At the SCAN level, TiIrCdAl (space group F-43m) shows a calculated min. direct gap of 1.084 eV.

At the HSE level, monoclinic Au3AgBr3I (space group Cm) shows a calculated min. direct gap of 3.748 eV.

According to LDA, trigonal SnS (space group P3m1) has a calculated min. direct gap of 1.205 eV. As measured, SnS (orthorhombic, Pnma) has a smallest direct gap of 1.3 eV.

According to HSE, tetragonal YLuPBiO8 (space group I-4m2) has a calculated min. direct gap of 2.964 eV.

At the PBEsol0+SOC level, CdZn3SnO6 (space group R3m) shows a calculated min. direct gap of 2.109 eV.

According to AM05, rhombohedral ordered Cd0.25Zn0.75Te (space group R3m) has a calculated min. direct gap of 0.903 eV.

According to HSE, monoclinic AuRb4HCl2 (space group P2/m) has a calculated min. direct gap of 3.454 eV.

At the PBE0-1/3 level, triclinic GeB2ZrS3O3 (space group P1) shows a calculated min. direct gap of 4.575 eV, a modulus of rigidity (Hill average) of 20.70 GPa, a Young's modulus (Voigt–Reuss–Hill average) of 54.14 GPa, a Voigt-Reuss-Hill Poisson ratio ν_VRH of 0.308, a polycrystalline longitudinal sound velocity of 4.882 km s⁻¹ and a speed of sound (shear waves, polycrystal) of 2.572 km s⁻¹.

According to r2SCAN0, tetragonal Cd2MgS2Se (space group I-4m2) (+1.6% biaxial strain in the (001) plane) has a calculated min. direct gap of 3.356 eV.

At the HSE level, orthorhombic CdLi2GeS2Te2 (space group Fmm2) shows a calculated min. direct gap of 1.309 eV.

According to optB88-vdW, wolframite TaInO4 has a calculated min. direct gap of 3.908 eV.

At the DD-r2SCANH level, Sr2CdPbS4 (space group P2/m) shows a calculated min. direct gap of 3.432 eV.

According to HSE, tetragonal LiBSiS4 (space group I-4) has a calculated min. direct gap of 4.058 eV.

According to WC, cubic ZnTe (space group F-43m) (at 4 GPa) has a calculated min. direct gap of 1.578 eV. Experimentally, ZnTe (F-43m) at ambient pressure has a band gap of 2.26 eV (298 K).

At the GW (G0W0 from HSE06) level, trigonal GaIn2N3 (space group P-3m1) (+0.75% uniaxial strain along [0001]) shows a calculated min. direct gap of 1.645 eV.

At the GW (G0W0 from r2SCAN) level, tetragonal InCuSr2O3Se (space group P4/nmm) shows a calculated min. direct gap of 1.466 eV. When it is measured, the band gap is 1.88 eV (powder, diffuse reflectance).